DFT results

Task: estimate the PW91 result for Va$_{\mathrm{Be}}^{×}$ (site 2 of 3) in PtBe$_{12}$ [I4/mmm] (52-atom supercell).
Answer: N(E) within ~0.4 eV of E$_F$ 0.149 states/eV per atom

Task: estimate the PBEsol result for a (10-10) slab of magnesium plumbide (Mg$_2$Pb) [P-3m1] (11.7 Å thick film).
Answer: N(E) within ~0.2 eV of E$_F$ 0.422 states/eV per atom

Q: What does PET-MAD-S 1.6 (machine-learned potential) give for In2BN3 [Cmc21]?
A: The mean atomic volume is 11.3 A^3/atom.

Task: estimate the LDA (VWN) result for a two-dimensional crystal of 1T-vanadium disulfide (number of layers: 2).
Answer: N(E) within ~0.2 eV of E$_F$ 0.748 states/eV per atom

Q: What does PBE+D3(BJ) give for GaCu$_2$BS$_4$(100) [I-4] (7.6 Å thick film)?
A: The theoretical band gap is 1.20 eV.

Measurements on NiTa2 (I4/mcm) find a volume of 15.69 Å³/atom (diffraction).
Q: What does EAM (force field) give for CuAl2-type NiTa$_2$?
A: The mean atomic volume is 15.4 A^3/atom.

Experimentally, K3B2Ta3O12 (P-62m) has a volume of 13.02 Å³/atom (diffraction).
Q: What does r²SCAN give for K3B2Ta3O12 [P-62m]?
A: The mean atomic volume is 13.2 A^3/atom.

Q: What does r²SCAN give for the (100) surface of Ti2SiGe [Pmn21] (3.7 Å film)?
A: The N(E) within ~0.2 eV of E$_F$ is 0.702 states/eV per atom.